DFT results

DFT-r2SCAN run on Ti2W2AlC3 in P-6m2 finished: lattice constant a = 3.050 Å, lattice constant c = 23.68 Å
SOGGA run on Ba3 In2 O5 Se1 in P4/mmm, No. 123, Bi_Se, 1 of 4 replaced (remark: doubtful: differences from other cells or methods may come from unequal k-meshes, smearings or other settings) finished: largest spin moment on one atom = 0.084 μB
r2SCAN+D3(BJ) run on In8 S1 Se4 Te3 in P3m1, No. 156, V_In^{×} (site 3 of 8), 48-atom supercell (remark: doubtful: the moment doesn't fit the electron count, so bands are partly filled on this k-mesh) finished: net spin moment of the cell = 0.556 μB, largest spin moment on one atom = 0.058 μB
DFT-r2SCAN run on Ag1 Cu1 Ga1 In1 Se4 in I-4, No. 82, Zn_In, 1 of 4 replaced finished: lattice constant a = 5.856 Å, lattice constant c = 11.34 Å, mean distance from the doped site to its 4 nearest neighbours = 2.475 Å, change in volume per atom = -1.683 %
HSE06@PBE run on tetragonal AgGaS2, (110) facet, thickness t = 12.0 Å finished: calculated band gap = 2.75 eV; vs experimental value: bulk AgGaS2 (chalcopyrite, I-42d): band gap = 2.55 eV
PBEsol+DMFT run on Cl6 Hg1 K2 Mn1 in P-1, No. 2, I_Cl (site 2 of 3), 1 of 18 replaced (remark: not the ground state) finished: largest lasting moment of a d shell in the paramagnet = 4.842 μB, largest instantaneous moment of a d shell = 4.858 μB
DFT-r2SCAN run on In1 Na3 P2 in P21/c, No. 14 finished: lattice constant a = 9.420 Å, lattice constant b = 7.328 Å, lattice constant c = 15.27 Å, β of the conventional cell = 92.56 °; vs experimental value: a = 9.401, b = 7.371, c = 15.358 Å (diffraction, on the paper's own axes)
PET-OMat-S (machine-learned potential) run on La1 N1 Rh2 Si2 in I4/mmm, No. 139 finished: volume = 16.1 Å³ per atom
DFT-r2SCAN run on BaH2SiP4O14 in P-1, N substituting for O (site 5 of 7), 7.14% N finished: net spin moment of the cell = 1 μB
DFT-PBEsol run on Zr4GaSnC2 in P-6m2, (11-20) surface, 5.0 Å film finished: work function = 3.43 eV
DFT-r2SCAN run on ScRh2Pt in P4/mmm, Ag substituting for Rh, 12.5% Ag finished: density of states within about 0.4 eV of the Fermi level = 0.843 states/eV per atom
r2SCAN+D3(BJ) run on Sb1 Sc1 Se2 Te1 in P1, No. 1, Br_Te (next to 2 Sb and 1 Sc), 1 of 6 replaced finished: substitution energy = 0.07 eV
DFT-r2SCAN run on Si3 Y1 in I4/mmm, No. 139, Ti_Y (site 2 of 2), 12.5% Ti-doped finished: lattice constant a = 7.178 Å, lattice constant c = 10.71 Å, mean distance from the doped site to its 12 nearest neighbours = 2.974 Å, change in volume per atom = -2.438 %
r2SCAN+SOC run on Bi4 Cs4 Hg1 Rb4 Zn1 in C2/m, No. 12 finished: volume = 54.1 Å³ per atom
DFT-HSE06 run on hexagonal MnCoGe, Ir_Co, 1 of 12 replaced (remark: doubtful: it includes the strain energy of another functional's geometry) finished: substitution energy = -0.82 eV
DFT-r2SCAN run on B1 Co1 Ni1 in Fdd2, No. 43, (010) facet, thickness t = 9.2 Å finished: work function = 5.30 eV